monoclinic HgBi₂F₈ (space group C2/m, #12) by r2SCAN -> V/N 15.5 Å³/atom
Pb5S4Se (space group R3m), on the lattice of Hg5S4Se by revPBE0 -> computed bandgap 1.22 eV
hexagonal CaAuSb (space group P6₃mc, #186) by SevenNet-l3i5 (machine-learned potential) -> formation energy -0.83 eV/atom
hexagonal YAuIn (space group P-62m, #189) by HSE06 -> V/N 22.9 Å³/atom; vs experimental value: volume 22.24 Å³/atom (diffraction)
cubic VPt₃ (space group Pm-3m, #221) by LAK (remark: doubtful) -> net spin moment 0.36 μB/atom; vs experimental value: saturation moment per atom 0.0253 μB (Cu3Au type, atomically ordered)
CdMgS2 (space group R3m) by MACE-MPA-0 (machine-learned potential) -> V/N 24.7 Å³/atom
Rb4Pd2AsP3 (space group Pm) by r2SCAN (remark: doubtful) -> electron effective mass m* 0.96 m₀
trigonal AlGeO₃ (space group P-31m, #162) by PBEsol -> electron effective mass m* 0.40 m₀
Cs2MoOBr5 (space group I4mm) by HSE06 (remark: without LO-TO splitting) -> highest-frequency Γ mode without LO–TO splitting 1021 1/cm
tetragonal K₂GaH₅ (space group P4/mmm, #123) by SevenNet-0 (machine-learned potential) -> formation energy -0.22 eV/atom
MgSnSe2 (space group P3m1) by PBEsol -> V/N 27.3 Å³/atom
tetragonal Zr₄Ta₄Ag₃Au (space group I4mm, #107) by HSE06 -> V/N 19.2 Å³/atom
rhombohedral W₃N₂ (space group R-3m, #166) by PBEsol -> V/N 11.2 Å³/atom
cubic ordered Mg₀.₅Zn₀.₅InF₃ (space group Fm-3m, #225) by vdW-DF3-opt1 -> m_h* (harmonic average over directions) 1.472 m₀
CaZn (space group Pm-3m) by LDA (VWN) -> density of states within about 0.2 eV of the Fermi energy 0.688 states/eV per atom, Fermi velocity averaged over the Fermi surface 5.963 10⁵ m/s, intraband plasma frequency ω_p (isotropic average) 5.737 eV, directionally averaged resistivity–mean free path product 10.85 10⁻¹⁶ Ω m²
3C-BaCrO₃ by SCAN (remark: not the ground state) -> net spin moment 0.40 μB/atom
monoclinic Ge₃O₄ (space group P2₁/c, #14) by rVV10 -> lowest q = 0 optical phonon frequency ν_opt (minus sign if imaginary) 95.80 1/cm
monoclinic BAl₃P₃As (space group Pm, #6) by PBEsol -> m_h* (harmonic average over directions) 0.360 m₀, isotropic shear modulus μ (Hill approximation) 51.63 GPa, E_Hill 130.5 GPa, ν_H 0.264, Vickers hardness (empirical model) 7.796 GPa
monoclinic Sc₂H₂O₂SeS (space group Pm, #6) by SevenNet-0 (machine-learned potential) -> lowest q = 0 optical phonon frequency ν_opt (minus sign if imaginary) 83.54 1/cm
Ag2CdI4 (space group I-42m), -1.2% biaxial strain in the (100) plane by HSE06 -> computed smallest direct gap 2.948 eV, E_strain 0.513 meV/atom, average in-plane stress (σ_xx + σ_yy)/2 (tensile > 0) -0.176 GPa
monoclinic ordered In₀.₂Ga₀.₆Al₀.₂As₀.₄Sb₀.₆ (space group Cm, #8), at 1.5 GPa by PET-MAD-S 1.6 (machine-learned potential) (remark: without LO-TO splitting) -> highest-frequency Γ mode without LO–TO splitting 338 1/cm
ZnY2O4 (space group Fd-3m) by r2SCAN -> computed bandgap 3.19 eV
hexagonal Ta₃Mo₃Ge₂Si (space group P-62m, #189) by r²SCAN+SOC -> density of states within about 0.2 eV of the Fermi energy 0.316 states/eV per atom
cubic Ca₄Te₃O (space group Pm-3m, #221) by MS1 (remark: doubtful: the cell and its end members may not have kept one structure) -> formation energy referenced to the Fm-3m phases of CaO and CaTe 420.9 meV/atom